Computed values

Q: What does r²SCAN+rVV10 give for Pd₃Hg₄Pb₃ (space group Im3̄m, no. 229)?
A: The bulk modulus is 80 GPa.

Task: estimate the r²SCAN+rVV10 result for SrSb₂ (space group P2₁/m, no. 11).
Answer: bulk modulus 37 GPa

Task: estimate the r²SCAN result for Li2Ir (space group P63/mmc).
Answer: bulk modulus 76 GPa

Q: What does r²SCAN give for CaPtZn₄Si₂ (space group P4/mmm, no. 123)?
A: The bulk modulus is 87 GPa.

Task: estimate the r²SCAN result for LiWN₂ (space group P6₃/mmc, no. 194) (nonmagnetic calculation).
Answer: bulk modulus 179 GPa

Task: estimate the r²SCAN result for VOs (space group Pm3̄m, no. 221) (nonmagnetic calculation).
Answer: bulk modulus 313 GPa

Task: estimate the r²SCAN result for S-MgCuAl₂.
Answer: bulk modulus 87 GPa

Task: estimate the r²SCAN result for TiWC₂ (space group P6₃/mmc, no. 194).
Answer: bulk modulus 333 GPa

Q: What does r²SCAN give for ZnGaO(PO₄) (space group C2/m, no. 12)?
A: The bulk modulus is 87 GPa.

Q: What does GGA-PBE give for TiCo₂Zn (space group Fm3̄m, no. 225)?
A: The bulk modulus is 182 GPa.

Task: estimate the GGA-PBE result for rock-salt ZrS (space group Fm-3m).
Answer: bulk modulus 135 GPa

Task: estimate the r²SCAN+rVV10 result for MoP₃S₂ (space group P3̄m1, no. 164).
Answer: bulk modulus 44 GPa

Task: estimate the GGA-PBE result for Heusler Pd₂HfGa.
Answer: bulk modulus 153 GPa

Task: estimate the r²SCAN+rVV10 result for CsTlPb₂F₆ (space group Pmc2₁, no. 26).
Answer: bulk modulus 25 GPa

Q: What does GGA-PBE give for Zr₂ZnGa₇ (space group Immm, no. 71)?
A: The bulk modulus is 87 GPa.

Q: What does r²SCAN+rVV10 give for RbMo4O12 (space group C2/m)?
A: The bulk modulus is 52 GPa.

Task: estimate the r²SCAN result for La3Os2N6 (space group I4/mmm).
Answer: bulk modulus 205 GPa

Task: estimate the r²SCAN result for Ti₂InN MAX phase.
Answer: bulk modulus 150 GPa

Experimentally, CuCrO2 (R-3m) has a bulk modulus of 156.7 GPa (powder, high-pressure X-ray diffraction).
Task: estimate the r²SCAN+U result for CuCrO2 (space group P63/mmc).
Answer: bulk modulus 174 GPa

Task: estimate the r²SCAN result for CoB₂ (space group Pnma, no. 62).
Answer: bulk modulus 268 GPa

Q: What does r²SCAN give for Ta₂NiB₂H (space group P4/mbm, no. 127)?
A: The bulk modulus is 284 GPa.

Q: What does r²SCAN give for YbMgC₃ (space group C2/m, no. 12)?
A: The bulk modulus is 87 GPa.

Q: What does r²SCAN give for GdRu₂P₂ (space group I4/mmm, no. 139)?
A: The bulk modulus is 162 GPa.

Task: estimate the r²SCAN result for ScCo₄Si₂ (space group P4₂/mnm, no. 136) (nonmagnetic calculation).
Answer: bulk modulus 204 GPa

Task: estimate the r²SCAN result for RbPt3Hg4Bi (space group P6/mmm).
Answer: bulk modulus 77 GPa

Measurements on CeCoIn5 (P4/mmm) find a bulk modulus of 78.2 GPa (tetragonal HoCoGa5 type, powder, 295 K, high-pressure x-ray diffraction).
Q: What does GGA-PBE give for CeCoIn₅ (space group P4/mmm, no. 123)?
A: The bulk modulus is 66 GPa.

Q: What does r²SCAN+rVV10 give for K₂P₂S₆ (space group Immm, no. 71)?
A: The bulk modulus is 17 GPa.

Q: What does r²SCAN give for HfNiGa (space group Pnma, no. 62)?
A: The bulk modulus is 161 GPa.

Q: What does GGA-PBE give for Na2SeO4 (space group Fddd)?
A: The bulk modulus is 36 GPa.

Q: What does r²SCAN give for TiRuTe (space group F-43m)?
A: The bulk modulus is 159 GPa.

Task: estimate the GGA-PBE result for GdMg7 (space group R-3m).
Answer: bulk modulus 35 GPa

Q: What does r²SCAN give for KAu₂ (space group Fd3̄m, no. 227) (nonmagnetic calculation)?
A: The bulk modulus is 66 GPa.